DFT results

Compound & Symmetry & System & Functional & Remark & Result & measured \\
\hline
Ca2TiSnSi2O10 & P-1 & - & r²SCAN with the gap of HSE06, with independent particles & - & largest principal refractive index in the long-wavelength limit 1.87; oscillator energy in the single-oscillator model of refractive index dispersion 9.7 eV & - \\
Zr2CdTl & P4/mmm & - & r²SCAN & - & mean atomic volume 21.9 Å^3/atom & - \\
PbSnTeSe & R3m & - & QSGW & - & QSGW direct band gap 0.53 eV & - \\
K2TeSe3 & P21/c & (100) surface & r²SCAN+rVV10 & - & valence band maximum below the vacuum level 5.36 eV & - \\
La2Al2Ge3 & C2/m & - & r²SCAN & - & net spin moment 0.00 Bohr magnetons per atom & - \\
BaHf15O31 & P1 & - & PBE0 & - & optical permittivity ε_opt 4.20; frequency of the lowest Γ-point optical mode 61 1/cm; highest phonon frequency at Γ with the non-analytical term correction 808 1/cm & - \\
Y2Mo3Si4 & P2_1/c & - & r²SCAN & - & formation enthalpy -0.69 eV/atom & - \\
ZnIn2Te4 & I-4 & temperature: 600, bands: hse06, carriers: holes, doping: 19 & AMSET without the carriers' screening of phonons (r²SCAN's bands fitted to HSE06's, with spin-orbit coupling) & - & p-type carrier mobility at 600 K computed with AMSET 29 cm2/V·s; AMSET hole mobility along the second-best axis at 600 K 29 cm2/V·s; polar optical phonon (POP) fraction of intrinsic hole scattering at 600 K 91 %; inverse hole lifetime due to polar phonons in the impurity-free crystal at 600 K 93.3 per ps; hole mobility at p = 10¹⁹ cm⁻³ and 600 K (AMSET) 25 cm2/V·s; σ (p = 10¹⁹ cm⁻³, 600 K, AMSET) 40 S/cm & - \\
Ge2SiS6 & Ibam & - & r²SCANh & - & theoretical band gap Eg 2.68 eV & - \\
CoRuF6 & R-3 & - & r²SCAN & - & modulus of rigidity 28 GPa; Young modulus 66 GPa & - \\
BiMn2O6 & P-31m & temperature: 300 & Boltzmann equation in the hybrid HSE06 & without scattering by spins & direction-averaged lattice thermal conductivity κ_lat at 300 K from the HSE06 phonon BTE 7.64 W m⁻¹ K⁻¹; lowest principal lattice thermal conductivity (LTC) at 300 K from an HSE06 phonon BTE calculation 5.72 W m⁻¹ K⁻¹; anisotropy factor κ_lat(max)/κ_lat(min) at T = 300 K from the BTE with the HSE06 hybrid functional 1.50 & - \\
Ti8N5 & P-4m2 & - & r²SCAN & - & modulus of rigidity 105 GPa; Young modulus 271 GPa & - \\
Sm3Ir3Zn & Cmcm & - & r²SCAN & - & formation enthalpy -0.79 eV/atom & - \\
α-ZnP2O6 & - & - & r²SCANh, of the electrons alone, at long wavelengths & - & birefringence magnitude 0.017; index of refraction 1.642 & ZnP2O6 (amorphous): refractive index = 1.526 (at 546.1 nm) \\
ScHf2N3 & Immm & spin-orbit: if heavy & Ziman's formula (on r²SCAN's electron-phonon coupling, with PBEsol's spin-orbit correction) & - & temperature coefficient of resistivity (TCR) due to electron-phonon scattering at 300 K 0.450 % per K & - \\
Na6MnCl8 & Fm-3m & - & r²SCAN & - & density ρ 2.27 g/cm³; energy above the convex hull of competing phases -4 meV/atom; crystal binding energy relative to isolated atoms 3.35 eV/atom & - \\
DyNbO4 & I4_1/a & - & DD-r²SCANH & 4f levels left out & theoretical band gap Eg 6.34 eV & DyNbO4 (C2/c): optical gap = 4.93 eV (from a fit with excitons, not a Tauc plot, at room temperature, by diffuse reflectance, on a powder) \\
MgZn3O4 & Cm & - & G₀W₀@r²SCAN & - & hole complexity factor (G0W0) 1.4; single-shot GW effective mass of holes in the lightest direction 1.42 m0; G0W0 hole effective mass along the heaviest direction 3.71 m0; assured Nv*K* for holes from single-shot GW 1.4; assured hole DOS mass mdh from single-shot GW 2.36 m0 & - \\
Sr2RhO3 (001) surface & Immm & - & r²SCAN+rVV10 & - & valence band maximum below the vacuum level 2.41 eV & - \\
V8Ni & I4/mmm & - & r²SCAN, Reuss's bound at 300 K & - & Reuss bulk modulus KR at 300 K (r2SCAN) 193.8 GPa & - \\
Sn4SbTe3 & R-3m & - & optB86b-vdW & - & net spin moment 0.00 Bohr magnetons per atom & - \\
Sc2MgCu3 & P-3m1 & - & r²SCAN & - & modulus of rigidity 43 GPa; Young modulus 111 GPa & - \\
Sc5SiSe4 & I4/m & wavelength: 633, thickness: 10 & GGA-PBEsol & - & CIELAB yellow-blue coordinate b* 4; chroma 5; flat-surface absorptance averaged over the solar spectrum 54 %; light transmittance τv of a layer of thickness 10 nm under daylight illumination 40 %; photon-energy span of the hyperbolic band 0.00 eV; 633 nm reflectivity contrast between light polarizations 5 points & - \\
chalcopyrite CuGaTe2 & - & bands: hse06, direction: fastest, kelvin: 300, field: 20, length: 50, height: 0.45, screening: 0.0275 & ensemble Monte Carlo (on r²SCAN's valleys corrected by HSE06, with an input set by hand) & with an input chosen by hand & average electron transit velocity for the first 50 nm traveled in a 20 kV/cm field 1.61 10⁷ cm/s; electron drift mobility in the field direction from Monte Carlo simulation 1800 cm2/V·s & - \\